First-principles data

With revPBE, we obtain for ZrGe2Si3N8 in R-3m, no. 166 a mean atomic volume of 10.1 A^3/atom.
With DFT (LDA), we obtain for a neutral O vacancy (VO) (next to 1 Mo and 1 Ti) in Ba2TiMoO6 in P4/mmm, no. 123 (supercell of 30 atoms) a DOS within ~0.4 eV of E_F of 0.288 states/eV per atom.
With DFT-PBEsol, we obtain for M'-YTaO4 in P2/c a mean atomic volume of 12.1 A^3/atom. Experiment gives it a volume of 12.25 Å³/atom (diffraction).
Calculations on ordered Si0.375Ge0.625 in P-43m, no. 215 with PET-OMat-S (machine-learned potential) yield a highest Γ-point phonon frequency of the simulation cell of 391.2 cm^-1 and an enthalpy of mixing ΔH_mix with respect to pure Fd-3m germanium and Fd-3m silicon of 22.01 meV per atom.
Calculations on S on the Se site (SSe) (3-fold site) in laitakarite (Bi4Se3) (sublattice concentration 1/12) with PET-MAD-S 1.6+D3(BJ) (machine-learned potential) yield a substitutional energy of -0.02 eV.
With PET-OMat-S (machine-learned potential), we obtain for ordered TaAs0.5P0.5 in Pc, no. 7 a K_0 of 190 GPa.
With HSE06@PBE, we obtain for the (110) surface of chalcopyrite MgSiN2 in I-42d (6.5 Å film) a theoretical lowest direct band-gap energy E_dir of 3.903 eV. As measured, MgSiN2 (Pna21) has a smallest direct gap of 6.35 eV (film, optical transmittance).
With rSCAN, we obtain for a neutral La vacancy (VLa) in LaRu2Si2 in I4/mmm, no. 139 (25-site supercell, all Δμ = 0 relative to the elemental phases) (remark: doubtful: it includes the strain energy of another functional's geometry) a defect formation energy of 4.93 eV.